Computed values

sodium scandium sulfide (NaSc2S3) [No. 194] / r2SCAN meta-GGA / cell volume per atom: 19.4 A^3/atom
TiTa5W4 intermetallic [No. 123] / r2SCAN meta-GGA / cell volume per atom: 17.0 A^3/atom
rubidium strontium tin selenide (RbSrSnSe3) [No. 63] / r2SCAN+rVV10 / cell volume per atom: 34.1 A^3/atom
strontium bismuth platinum oxide (Sr4BiPt4O11) [No. 2] / r2SCAN meta-GGA / cell volume per atom: 14.4 A^3/atom
tantalum gold carbide (Ta3AuC2) [No. 194] / r2SCAN meta-GGA / cell volume per atom: 13.6 A^3/atom
thallium gadolinium selenide (Tl9GdSe6) [No. 87] / r2SCAN+rVV10 / cell volume per atom: 28.7 A^3/atom
Sr2Zn3Al2 intermetallic [No. 12] / r2SCAN meta-GGA / cell volume per atom: 22.9 A^3/atom
tantalum oxide (Ta3O2) [No. 39] / r2SCAN meta-GGA / cell volume per atom: 14.2 A^3/atom
Ca3Au3Ge [C2/m] / r2SCAN meta-GGA / cell volume per atom: 23.9 A^3/atom
nickel rhodium selenide (Ni5RhSe12) [No. 12] / r2SCAN+rVV10 / cell volume per atom: 18.9 A^3/atom
calcium copper fluoride (CaCuF4) [No. 88] / r2SCAN meta-GGA / cell volume per atom: 12.7 A^3/atom [experiment: CaCuF4 (I4/mcm): volume = 12.43 Å³/atom (diffraction)]
CdPoI6 [No. 12] / r2SCAN+rVV10 / cell volume per atom: 41.6 A^3/atom
nickel palladium selenide (NiPd3Se6) [No. 146] / r2SCAN meta-GGA / cell volume per atom: 19.7 A^3/atom
radium iron tantalum oxide (Ra2FeTaO6) [No. 225] / r2SCAN+U / cell volume per atom: 13.9 A^3/atom
SrMnCoAs2 [I-4m2] / r2SCAN meta-GGA / cell volume per atom: 20.4 A^3/atom
actinium scandium molybdenum oxide (AcScMoO6) [No. 149] / r2SCAN meta-GGA / cell volume per atom: 14.4 A^3/atom